GaAs:Zn with [Zn] = 1×10¹⁵ cm⁻³ was studied in VASP (PBEsol) (remark: the next with an even envelope), where its spacing to the next energy level equals 0 meV. Within VASP (PBEsol), GaAs:Be ([Be] = 10^18.1 cm⁻³, growth temperature 675 °C, anion share 0.5) (remark: in holes, at the solubility limit) is found to have a log10 of the doping limit per cubic centimeter of 20.57. double perovskite tricalcium tungstate was studied in DFT (r2SCAN), where its volume equals 13 A^3/atom. In experiments on it, the volume is 12.91 Å³/atom (diffraction). Within DD-RSH-CAM, with the vacuum from r2SCAN+rVV10, the (112̄3) surface of BaGeO₃ (barium metagermanate) in R3̄, #148 is found to have an E_vac − E_VBM (DD-RSH-CAM, lowest-energy surface) of 8.29 eV and an EA (DD-RSH-CAM) of 1.99 eV.